Computed values

We ran HSE12 on Y4As3N (space group Pm-3m) (remark: doubtful: the cell and its end members may not have kept one structure) and found that its alloy formation enthalpy from the Fm-3m parent compounds YN and YAs is 333.0 meV per atom.

We ran DFT-r2SCAN on monoclinic Ba3SrSi2S8 (space group C2, No. 5) and found that its static relative permittivity is 10.4.

In the lab, unstrained ZnSe (F-43m) shows a band gap of 2.7 eV (bulk). We ran DSH on zincblende zinc(II) selenide (uniaxial strain ε = -1.5% along [111]) and found that its computed minimum vertical band gap is 2.796 eV.

We ran r2SCAN+D3(BJ) on BaSrO4 (space group Cmmm) and found that its direction-averaged optical dielectric constant is 3.236 and its polarization-averaged long-wavelength refractive index is 1.799.

When CaPdTe (space group F-43m) is calculated with WC, the enthalpy of formation is -1.08 eV/atom.

We ran DFT-HSE06 on NiPd4Al5 (space group P4/mmm) and found that its computed electronic band gap is 0.00 eV.

We ran DFT-PBEsol on hexagonal francium indium telluride FrInTe2 (space group P63/mmc, No. 194) and found that its harmonic average of the effective mass of holes over crystal directions is 0.456 m0.

When orthorhombic intermetallic Nb5Al (space group Cmmm, No. 65) is calculated with TM, the enthalpy of formation is -0.11 eV/atom.

When alpha-Bi2SeO5 (uniaxial strain ε = -0.8% along [001]) is calculated with rVV10, the lowest zone-center optical phonon frequency (negative if imaginary) is 13.25 1/cm.

We ran MACE-MPA-0 (machine-learned potential) on monoclinic Sn2Ge3Se6 (space group C2, No. 5) and found that its enthalpy of formation is -0.30 eV/atom.

We ran PET-OMat-S (machine-learned potential) on Cu2CdGeSeSTe2 (space group Cm) and found that its enthalpy of formation is -0.26 eV/atom.

When cubic intermetallic Sc2AgSn (space group Fm-3m, No. 225) (in the Y2AgSn lattice) is calculated with DFT-HSE06, the computed electronic band gap is 0.00 eV.

We ran DFT-PBEsol on orthorhombic intermetallic Mo2CuGa (space group Pmmm, No. 47) (in the V2CuGa lattice) (remark: doubtful) and found that its lowest zone-center optical phonon frequency (negative if imaginary) is 32.38 1/cm.

When rhombohedral V2CGa (space group R-3m, No. 166) is calculated with SevenNet-0 (machine-learned potential), the bulk modulus is 167 GPa.

We ran DFT-PBEsol on rhombohedral MgPb3S3Se (space group R3m, No. 160) and found that its enthalpy of formation is -0.74 eV/atom.

We ran vdW-DF3-opt1 on Hf3TiCN3 (space group Amm2) and found that its density of states N(E) averaged over approximately E_F ± 0.2 eV is 0.308 states/eV per atom.

When cubic intermetallic MgZrCuAg (space group F-43m, No. 216) is calculated with DFT-PBEsol, the bulk modulus is 107 GPa.

Experiment gives V (Im-3m) a volume of 13.94 Å³/atom (diffraction). When body-centered cubic vanadium is calculated with vdW-DF3-opt1, the atomic volume is 13.0 Å^3/atom.

When rhombohedral Tl2Ga2Se3Te (space group R3m, No. 160) (biaxially strained by +0.8% in the (0001) plane) is calculated with HSE06+D3(BJ), the atomic volume is 27.8 Å^3/atom.

We ran MACE-MPA-0 (machine-learned potential) on tetragonal silver tetrachlorogallate (AgGaCl4) (space group I-4, No. 82) and found that its lowest zone-center optical phonon frequency (negative if imaginary) is 30.00 1/cm.

We ran DFT-PBEsol on ZnWO4 (space group P2/c) (-1.2% uniaxial strain along [001]) and found that its strain-induced change in total energy is 1.005 meV per atom and its uniaxial normal stress (compression negative) is -2.443 GPa.

We ran SG4 on rhombohedral sodium rubidium thallium chloride NaRb2TlCl6 (space group R-3, No. 148) and found that its enthalpy of formation is -1.41 eV/atom.

When trigonal ordered Mg0.25Cd0.75Te (space group P3m1, No. 156) (in the MgZn3Te4 lattice) is calculated with DFT-r2SCAN, the computed minimum vertical band gap is 2.001 eV.

We ran DFT-PBEsol on trigonal Hg4SnGe3S4 (space group P3m1, No. 156) (in the Hg4SnPb3S4 lattice) and found that its ⟨d_NN⟩ is 2.737 Å and its ⟨d_NN⟩ (Ge site, 6-fold coordination) is 2.817 Å.

We ran DFT-PBEsol on monoclinic lanthanum silver oxide La2Ag2O5 (space group C2/m, No. 12) (P = 4 GPa) and found that its density of states N(E) averaged over approximately E_F ± 0.2 eV is 0.277 states/eV per atom.

Measurements on unstrained LaH2 (Fm-3m) find a resistivity of 30 μΩ cm (295 K). When cubic lanthanum dihydride (biaxially strained by +2% in the (110) plane) is calculated with DFT-r2SCAN, the intrinsic resistivity at 300 K is 23.7 μΩ-cm.

When monoclinic Cu2AlGaSe2Te2 (space group C2, No. 5) is calculated with DFT-PBEsol, the computed electronic band gap is 0.40 eV.

When tetragonal zirconium niobium antimonide ZrNbSb (space group I4/mmm, No. 139) (biaxially strained by +1% in the (100) plane) is calculated with DFT-HSE06, the atomic volume is 20.9 Å^3/atom.

We ran DFT-HSE06 on rhombohedral magnesium cadmium zinc selenide MgCdZnSe3 (space group R3m, No. 160) and found that its computed electronic band gap is 2.12 eV.

When K2AuBi (space group Cmcm) is calculated with DFT-r2SCAN, the highest phonon frequency at q = 0 for the cell used in the calculation is 151.7 1/cm.

We ran WC on CsCl-type cesium auride (space group Pm-3m, No. 221) and found that its computed minimum vertical band gap is 1.560 eV.

We ran DFT-r2SCAN on wurtzite magnesium selenide (space group P63mc, No. 186) (uniaxial strain ε = +2.25% along [1-100]) and found that its atomic volume is 26.4 Å^3/atom.